According to HSEsol, YAG (Y3Al5O12) (Ia-3d, cubic) has a modulus of elasticity in shear (isotropic) of 116 GPa, an E_iso of 291 GPa, a Poisson coefficient ν in the isotropic approximation of 0.252, an elastic modulus C11 of 349 GPa, an elastic modulus C12 of 119 GPa and an elastic modulus C13 of 119 GPa. Experiment gives it a shear modulus of 114 GPa (single crystal, 295 K, from measured single-crystal elastic constants), a Young's modulus of 300 GPa (ceramic), a Poisson's ratio of 0.25 (garnet, single crystal, laser rod material), a C11 of 334 GPa (295 K) and a C12 of 112 GPa (single crystal, 298 K). At the HSE06+D3 level, rock salt NaF (Fm-3m, cubic) shows a modulus of elasticity in shear (isotropic) of 37.1 GPa, an E_iso of 91.7 GPa, a Poisson coefficient ν in the isotropic approximation of 0.234, an elastic modulus C11 of 129 GPa, an elastic modulus C12 of 21.6 GPa and an elastic modulus C13 of 21.6 GPa. When NaF (Fm-3m) is measured, the shear modulus is 31 GPa (polycrystal, 298 K), the Young's modulus is 77 GPa (cubic, polycrystal, 293 K), the Poisson's ratio is 0.24 (single crystal, 300 K, isotropic average of handbook single-crystal elastic constants), the C11 is 97 GPa (cubic, single crystal, 298 K) and the C12 is 21.05 GPa (300 K, ultrasonic pulse-echo). At the BLYP level, Fe3P (I-4) shows a modulus of elasticity in shear (isotropic) of 55.1 GPa, an E_iso of 148 GPa, a Poisson coefficient ν in the isotropic approximation of 0.338, an elastic modulus C11 of 198 GPa, an elastic modulus C12 of 136 GPa and an elastic modulus C13 of 119 GPa. According to revPBE, hexagonal close-packed Tb has a modulus of elasticity in shear (isotropic) of 23.4 GPa, an E_iso of 57.9 GPa, a Poisson coefficient ν in the isotropic approximation of 0.238, an elastic modulus C11 of 65.0 GPa, an elastic modulus C12 of 18.4 GPa and an elastic modulus C13 of 22.2 GPa. In the lab, it shows a shear modulus of 22.8 GPa (low reliability), a Young's modulus of 57.5 GPa (hcp), a Poisson's ratio of 0.261 (derived from other measured elastic data), a C11 of 69.24 GPa (α, close-packed hexagonal, single crystal, 300 K), a C12 of 25 GPa (single crystal) and a C13 of 21.8 GPa (single crystal). According to revTPSS, baddeleyite (ZrO2) has a modulus of elasticity in shear (isotropic) of 90.2 GPa, an E_iso of 228 GPa, a Poisson coefficient ν in the isotropic approximation of 0.264, an elastic modulus C11 of 281 GPa, an elastic modulus C12 of 158 GPa and an elastic modulus C13 of 74.0 GPa. As measured, ZrO2 (P21/c) has a shear modulus of 96.3 GPa (monoclinic, polycrystal, 298 K), a Young's modulus of 245 GPa (monoclinic) and a Poisson's ratio of 0.3 (monoclinic, ceramic). According to AM05, B1 SrO has a modulus of elasticity in shear (isotropic) of 57.8 GPa, an E_iso of 143 GPa, a Poisson coefficient ν in the isotropic approximation of 0.234, an elastic modulus C11 of 173 GPa, an elastic modulus C12 of 47.9 GPa and an elastic modulus C13 of 47.9 GPa. When SrO (Fm-3m) is measured, the shear modulus is 58.7 GPa (300 K, Hill average of single-crystal elastic constants), the Young's modulus is 146.9 GPa (240 K, Hill average of single-crystal elastic constants), the Poisson's ratio is 0.21, the C11 is 160.1 GPa (rock salt, single crystal) and the C12 is 45 GPa. According to optB88-vdW, α-Zr (P63/mmc) has a modulus of elasticity in shear (isotropic) of 31.7 GPa, an E_iso of 85.7 GPa, a Poisson coefficient ν in the isotropic approximation of 0.352, an elastic modulus C11 of 144 GPa, an elastic modulus C12 of 67.4 GPa and an elastic modulus C13 of 71.0 GPa. When it is measured, the shear modulus is 33 GPa (hexagonal), the Young's modulus is 94 GPa, the Poisson's ratio is 0.33 (298 K, crystal bar), the C11 is 143.4 GPa (single crystal, ultrasonic), the C12 is 72.8 GPa (hcp, single crystal, 298 K) and the C13 is 65.88 GPa (α (hcp), single crystal, 298 K, adiabatic). According to r2SCAN+U, jacobsite (MnFe2O4) has a modulus of elasticity in shear (isotropic) of 64.5 GPa, an E_iso of 172 GPa, a Poisson coefficient ν in the isotropic approximation of 0.333, an elastic modulus C11 of 229 GPa, an elastic modulus C12 of 143 GPa and an elastic modulus C13 of 143 GPa. At the r2SCAN+D4 level, infinite-layer LaNiO2 shows a modulus of elasticity in shear (isotropic) of 74.9 GPa, an E_iso of 195 GPa, a Poisson coefficient ν in the isotropic approximation of 0.300, an elastic modulus C11 of 328 GPa, an elastic modulus C12 of 143 GPa and an elastic modulus C13 of 70.4 GPa. According to vdW-DF2, CuAs2O4 (P42/mbc, tetragonal) has a modulus of elasticity in shear (isotropic) of 10.5 GPa, an E_iso of 27.6 GPa, a Poisson coefficient ν in the isotropic approximation of 0.319, an elastic modulus C11 of 24.2 GPa, an elastic modulus C12 of 20.2 GPa and an elastic modulus C13 of 13.3 GPa. According to vdW-DF-cx, wulfenite (PbMoO4) (I41/a) has a modulus of elasticity in shear (isotropic) of 27.0 GPa, an E_iso of 72.1 GPa, a Poisson coefficient ν in the isotropic approximation of 0.337, an elastic modulus C11 of 113 GPa, an elastic modulus C12 of 68.9 GPa and an elastic modulus C13 of 52.8 GPa. In the lab, it shows a shear modulus of 24 GPa, a Young's modulus of 66 GPa, a Poisson's ratio of 0.35, a C11 of 109 GPa (wulfenite, 298 K), a C12 of 68.3 GPa (single crystal) and a C13 of 52.8 GPa (single crystal). At the r2SCAN+D4 level, NbN (Fm-3m, cubic) shows a modulus of elasticity in shear (isotropic) of 135 GPa, an E_iso of 356 GPa, a Poisson coefficient ν in the isotropic approximation of 0.320, an elastic modulus C11 of 719 GPa, an elastic modulus C12 of 135 GPa and an elastic modulus C13 of 135 GPa. In the lab, NbN (Fm-3m) shows a shear modulus of 165 GPa (Voigt average of elastic constants measured by neutron scattering), a Young's modulus of 360 GPa (cubic, 298 K), a Poisson's ratio of 0.26 (sound velocity), a C11 of 608 GPa (295 K, neutron scattering) and a C12 of 134 GPa (295 K, neutron scattering). At the LAK level, spinel Sn3N4 shows a modulus of elasticity in shear (isotropic) of 109 GPa, an E_iso of 272 GPa, a Poisson coefficient ν in the isotropic approximation of 0.244, an elastic modulus C11 of 278 GPa, an elastic modulus C12 of 127 GPa and an elastic modulus C13 of 127 GPa. In the lab, Sn3N4 (Fd-3m) shows a shear modulus of 64 GPa (γ, spinel, nanoindentation). According to PBE+D3, beta-Ga2O3 (C2/m, monoclinic) has a modulus of elasticity in shear (isotropic) of 70.8 GPa, an E_iso of 185 GPa, a Poisson coefficient ν in the isotropic approximation of 0.309, an elastic modulus C11 of 216 GPa, an elastic modulus C12 of 112 GPa and an elastic modulus C13 of 122 GPa. As measured, it has a shear modulus of 88 GPa (β, single crystal), a Young's modulus of 261 GPa (β, single crystal, thin suspended crystal, nanomechanical resonator) and a Poisson's ratio of 0.295 (β, 298 K, Voigt average of measured single-crystal stiffnesses). At the optB88-vdW level, NaBrO3 (P213, cubic) shows a modulus of elasticity in shear (isotropic) of 19.6 GPa, an E_iso of 49.2 GPa, a Poisson coefficient ν in the isotropic approximation of 0.256, an elastic modulus C11 of 64.7 GPa, an elastic modulus C12 of 18.0 GPa and an elastic modulus C13 of 18.0 GPa. Experiment gives NaBrO3 (P213) a shear modulus of 16.68 GPa (cubic, single crystal, 298 K, Hill average of single-crystal constants, adiabatic, ultrasonic pulse), a Poisson's ratio of 0.263 (cubic, single crystal, 300 K, Hill average of single-crystal constants, adiabatic, ultrasonic pulse), a C11 of 54.5 GPa (cubic, single crystal, 298 K) and a C12 of 17 GPa (single crystal, 298 K, ultrasonic). At the HSE06 level, rock salt SnTe (remark: perhaps up to 10% too high, since a strain may close the gap in r²SCAN, which corrects its k-mesh) shows a modulus of elasticity in shear (isotropic) of 31.1 GPa, an E_iso of 75.5 GPa, a Poisson coefficient ν in the isotropic approximation of 0.216, an elastic modulus C11 of 128 GPa, an elastic modulus C12 of 2.2 GPa and an elastic modulus C13 of 2.2 GPa. When SnTe (Fm-3m) is measured, the shear modulus is 19.7 GPa (ultrasonic pulse echo), the Young's modulus is 51.2 GPa (ultrasonic pulse echo), the Poisson's ratio is 0.267 (isotropic average of measured elastic constants), the C11 is 112.5 GPa (298 K) and the C12 is 2.1 GPa (298 K).